{"formula": "monoclinic ordered Sb2Se1.5Te1.5", "sg": "No. 12", "xc": "GGA-PBEsol", "heat of formation [eV atom⁻¹]": -0.2}
{"formula": "tetragonal Hf2CuZnSi4", "sg": "No. 115", "case": "Cd incorporated on the Zn sublattice (CdZn), substituted fraction x = 1/4", "xc": "GGA-PBEsol", "average DOS within approximately ±0.4 eV of the Fermi level [states/eV per atom]": 0.175}
{"formula": "1T-stannic sulfide", "case": "two-dimensional crystal, 2L", "xc": "optB88-vdW", "E_vac − E_CBM [eV]": 5.8, "measured": "SnS2 (P-3m1): electron affinity = 4.16 eV (single crystal, 300 K, slight surface contamination, possible band bending, XPS and IPES)"}
{"formula": "monoclinic Bi3SbS2Te3Se", "sg": "No. 8", "xc": "optB88-vdW", "V/N [Å³/atom]": 32}
{"formula": "hexagonal TiMoGe2", "sg": "No. 187", "xc": "GGA-PBE", "lowest Γ-point phonon frequency excluding acoustic modes (imaginary reported as negative) [cm⁻¹]": 115.8}
{"formula": "AgCuS", "sg": "Cmcm", "case": "Ni substituting for Cu, 1 in 8", "xc": "DFT-LDA", "remark": "doubtful: it includes the strain energy of another functional's geometry", "substitution energy E_sub [eV]": 0.1}
{"formula": "WMoO6", "sg": "P4mm", "case": "V substituting for W, 1 in 4", "xc": "r²SCAN", "lattice parameter along the a axis [Å]": 5.265, "cell length c [Å]": 4.042, "volumetric strain based on volume per atom [%]": -0.458}
{"formula": "hexagonal TaMoS4", "sg": "No. 187", "case": "W incorporated on the Mo sublattice (WMo), doped at 1 in 4, biaxially strained by +1% in the (0001) plane", "xc": "r²SCAN+rVV10", "substitution energy E_sub [eV]": 0.2}
{"formula": "2H-WSSe", "sg": "No. 186", "case": "Sb incorporated on the Se sublattice (SbSe), substituted fraction x = 1/8", "xc": "DFT-LDA", "remark": "doubtful: it includes the strain energy of another functional's geometry", "substitution energy E_sub [eV]": 2.2}
{"formula": "orthorhombic Hg2Cd2Se2TeS", "sg": "No. 35", "xc": "r²SCAN", "remark": "doubtful: the gap is so narrow that the bands may be crossed or inverted", "calculated VBM–CBM gap [eV]": 0.1}
{"formula": "cadmium difluoride", "case": "neutral Cd vacancy (VCd) in a sheet, in the fluorine-rich limit, using a cell of 36 atoms", "xc": "GGA-PBE", "formation energy E_f [eV]": 1.3}
{"formula": "trigonal ZrSnS3Se", "sg": "No. 156", "case": "Sb incorporated on the Sn sublattice (SbSn), substituted fraction x = 1/4", "xc": "PBE+D3(BJ)", "substitution energy E_sub [eV]": 0.9}
{"formula": "(110)-oriented tetragonal SrPdPtAs2 surface", "sg": "No. 129", "case": "6.6 Å thin film", "xc": "PET-OMat-S (machine-learned potential)", "E_surf [J/m^2]": 0.7}
{"formula": "HfTiO4", "sg": "P-421m", "case": "neutral Hf vacancy, 24-atom cell", "xc": "r²SCAN", "total magnetic moment per cell [μ_B]": 4, "highest spin magnetic moment among all atomic sites [μ_B]": 0.829}
{"formula": "Cs2SnBr3I3", "sg": "Fmm2", "xc": "GGA-PBE", "lattice parameter along the a axis [Å]": 11.61, "unit-cell parameter b [Å]": 11.71, "cell length c [Å]": 11.77}
{"formula": "(100)-oriented tetragonal KLaTi2O6 surface", "sg": "No. 121", "case": "11.1 Å thin film", "xc": "DFT-LDA", "ionization potential [eV]": 6.3}
{"formula": "MgZnSe2", "sg": "P3m1", "xc": "PET-OMAD-S (machine-learned potential)", "V/N [Å³/atom]": 24}
{"formula": "(10-10)-oriented wurtzite indium monophosphide surface", "case": "7.2 Å thin film", "xc": "GGA-PBEsol", "calculated VBM–CBM gap [eV]": 1.2, "measured": "InP (P63mc): band gap = 1.42 eV (nanostructure, 300 K, photoluminescence)"}
{"formula": "NiClI", "sg": "R3m", "case": "sheet, 1 layer", "xc": "DFT-LDA", "remark": "doubtful", "WF [eV]": 4.9}
{"formula": "(10-10)-oriented hexagonal carborundum surface", "sg": "No. 194", "case": "9.9 Å thin film", "xc": "GGA-PBEsol", "average DOS within approximately ±0.2 eV of the Fermi level [states/eV per atom]": 0.418}
{"formula": "(110)-oriented monoclinic WCrSi4 surface", "sg": "No. 12", "case": "11.6 Å thin film", "xc": "GGA-PBE", "remark": "doubtful", "average DOS within approximately ±0.2 eV of the Fermi level [states/eV per atom]": 0.520}
{"formula": "rocksalt thallium monobromide", "xc": "r²SCAN+SOC", "calculated VBM–CBM gap [eV]": 2.4, "measured": "TlBr (cubic, Pm-3m): band gap = 2.68 eV (298 K)"}
{"formula": "monoclinic lead zirconate titanate 50/50", "sg": "No. 6", "xc": "r²SCAN", "lattice parameter along the a axis [Å]": 4.030, "unit-cell parameter b [Å]": 7.975, "cell length c [Å]": 4.299}
{"formula": "Hf2ZrNb2S10", "case": "two-dimensional crystal", "xc": "GGA-PBEsol", "WF [eV]": 5.7}
{"formula": "GeSiN2O", "case": "(100)-oriented film, ca. 10 Å thick, in the ordered crystal's own setting, outermost N sites occupied by Sb", "xc": "GGA-PBE", "E_vac − E_CBM [eV]": 3.4}
{"formula": "MgBi", "case": "(11-20)-oriented film, ~9 Å thick, outermost Mg replaced by Zn", "xc": "GGA-PBEsol", "average DOS within approximately ±0.2 eV of the Fermi level [states/eV per atom]": 0.319}
{"formula": "(001)-oriented tetragonal Nb2HfO6 surface", "sg": "No. 136", "case": "17.9 Å thin film", "xc": "r²SCAN", "remark": "doubtful: the cells may differ in a second way, such as a distortion that only some of them made, so their differences needn't come from the stated change", "E_vac − E_CBM [eV]": 3.5}
{"formula": "trigonal MgAl2SiO6", "sg": "No. 164", "case": "Au incorporated on the Mg sublattice (AuMg), substituted fraction x = 1/4", "xc": "PBE+D3(BJ)", "lattice parameter along the a axis [Å]": 2.925, "cell length c [Å]": 13.98, "average distance from the impurity site to the 6 nearest atoms [Å]": 2.216, "volumetric strain based on volume per atom [%]": 1.949}
{"formula": "TaSn4S10", "sg": "P-3m1", "case": "neutral S vacancy (site 3 of 5), 45-atom cell", "xc": "optB88-vdW", "average DOS within approximately ±0.4 eV of the Fermi level [states/eV per atom]": 0.275}
{"formula": "(001)-oriented aluminium surface", "case": "4.0 Å thin film", "xc": "MACE-MPA-0 (machine-learned potential)", "E_surf [J/m^2]": 0.9, "measured": "Al (Fm-3m): mean surface energy = 0.98 J/m² (crystal-vapor)"}
{"formula": "rhombohedral ordered Ga0.5Al0.5", "sg": "No. 166", "case": "Si incorporated on the Ga sublattice (SiGa), substituted fraction x = 1/16", "xc": "GGA-PBEsol", "lattice parameter along the a axis [Å]": 2.879, "cell length c [Å]": 14.04, "average distance from the impurity site to the 12 nearest atoms [Å]": 2.857, "volumetric strain based on volume per atom [%]": -0.439}
{"formula": "hexagonal MoNbS4", "sg": "No. 187", "case": "neutral Mo interstitial (Mo_i), 24-site supercell, all Δμ = 0 relative to the elemental phases", "xc": "SevenNet-0 (machine-learned potential)", "remark": "doubtful: it includes the strain energy of another functional's geometry", "formation energy E_f [eV]": -0.5}